Crystal  Space group  Case  Functional  Result  measured
NiMn2O4  P4122  -  r2SCAN+U  gain of a spin spiral over the lowest collinear order 0.0 meV per magnetic atom; twist of the spin spiral 0 ° per nm; angle from collinear of the spiral's nearest spins that turn 0.00 °; share of a twist's cost that competing couplings take away 15 %  -
post-perovskite magnesium metagermanate  -  -  hybrid DFT (HSE06)  calculated band gap 4.73 eV  MgGeO3 (Pbca): optical gap 5.68 eV (polycrystal, 295 K, diffuse reflectance)
Ba2CuTaTe5  P1  -  DFT (r2SCAN)  formation energy -1.06 eV/atom  -
Sr7Ru2O12  R32  -  hybrid DFT (HSE06)  calculated least direct gap 2.94 eV  -
ZrTi2Rh  Cmcm  -  DFT (PBEsol)  density 6.94 g/cm³; energy above competing phases 131 meV/atom; states at Fermi level 1.16 per eV per atom  -
Zr7Ir2B10  Cmmm  -  DFT (r2SCAN)  shear modulus 179 GPa; Young's modulus 427 GPa  -
potassium hexafluoroniobate  Fm-3m  -  DFT (r2SCAN)  net magnetic moment 0.00 μB/atom  -
Ti2TaN2  I4/mmm  -  DFT (r2SCAN)  volume 11.4 Å³/atom  -
ScCrF6  Fm-3m  -  r2SCAN+U  net magnetic moment 0.00 μB/atom  -
BaSrGa2Se5  Pca21  -  DFT (r2SCAN)  volume 30.0 Å³/atom  -
MgZn2O2(CO3)  Cm  no spin  r2SCAN+rVV10  volume 10.4 Å³/atom  -
FeRuTcO6  C2  -  r2SCAN+U  shear modulus 94 GPa; Young's modulus 244 GPa  -
Ba3SnO5  Immm  spin-unpolarized  DFT (r2SCAN)  calculated band gap 3.11 eV  -
SiAsS  P-1  -  r2SCAN+rVV10  volume 23.2 Å³/atom  -
ThFe2GeC  P63/mmc  -  DFT (r2SCAN)  calculated band gap 0.00 eV  -
Ba4Ag3Au15  R32  -  DFT (r2SCAN)  volume 23.1 Å³/atom  -
Ba3CaGeN4  P21/c  -  DFT (r2SCAN)  formation energy -0.75 eV/atom  -
CoBe4Ga  F-43m  -  DFT (r2SCAN)  net magnetic moment 0.00 μB/atom  -
NaFe4N4  P1  -  DFT (r2SCAN)  formation energy -0.15 eV/atom  -
NbPTe3Se  P-1  -  r2SCAN+rVV10  formation energy -0.22 eV/atom  -
Mg2WSe5  Pc  -  r2SCAN+rVV10  volume 22.8 Å³/atom  -
HfZrPd6  R-3m  -  DFT (r2SCAN)  bulk modulus 191 GPa  -
Nb5O6  P4/mmm  along: 0 0 1  DFT (r2SCAN)  ideal tensile strength along c 50.3 GPa; tensile strain at the peak stress 20 %  -
BaLaMnF7  P21/c  -  r2SCAN+U  formation energy -3.95 eV/atom  -
CaBe4CN2  P-3m1  -  hybrid DFT (HSE06)  calculated band gap 1.62 eV  -
GeIr2O6  P2/c  -  DFT (r2SCAN)  density 10.00 g/cm³; energy above competing phases 11 meV/atom; cohesive energy 5.14 eV/atom; states at Fermi level 0.33 per eV per atom  -
lithium orthoniobate  C2/m  -  DFT (r2SCAN)  shear modulus 58 GPa; Young's modulus 145 GPa  -
Ag2Be2SnS5  P21  -  r2SCAN+rVV10  density 4.39 g/cm³; energy above competing phases 62 meV/atom  -
LiMg2Ti4VN8  P-4m2  -  DFT (PBEsol)  bulk modulus 240 GPa  -
SrCaCoN2  C2/m  -  DFT (r2SCAN)  shear modulus 26 GPa; Young's modulus 67 GPa  -
Ag2ScCl7  P-1  -  r2SCAN+rVV10  volume 24.2 Å³/atom  -
WMo2N  C2/m  -  DFT (r2SCAN)  density 12.46 g/cm³; energy above competing phases 57 meV/atom; cohesive energy 6.22 eV/atom; states at Fermi level 0.50 per eV per atom  -